Computed values

1. cubic Al3InN4 (No. 215): r2SCAN+D3(BJ) mean atomic volume 11.5 Å3/atom
2. cubic BaSrTi2O6 (No. 225), -1.6% strain applied along the [001] axis: rigid-ion Morse (force field) mean atomic volume 12.4 Å3/atom
3. rhombohedral Al2O3 (No. 160): PBE+D4 mean atomic volume 9.1 Å3/atom; vs lab value: Al2O3 (R-3c): volume 8.49 Å³/atom (diffraction)
4. trigonal Mo2SSe3 (No. 156), +1.5% equibiaxial strain in (0001): DFT-LDA mean atomic volume 19.1 Å3/atom
5. rutile IrO2, +0.5% equibiaxial strain in (110): MACE-MPA-0 (machine-learned potential) mean atomic volume 11.2 Å3/atom; vs lab value: unstrained IrO2 (P42/mnm): volume 10.68 Å³/atom (diffraction)
6. rhombohedral PdCoNi6 (No. 166): GGA-PBEsol mean atomic volume 11.1 Å3/atom
7. monoclinic Cd3STe2 (No. 8): GGA-PBE mean atomic volume 32.3 Å3/atom
8. trigonal CdHgSSe (No. 156), -1.5% strain applied along the [11-20] axis: GGA-PBE mean atomic volume 28.3 Å3/atom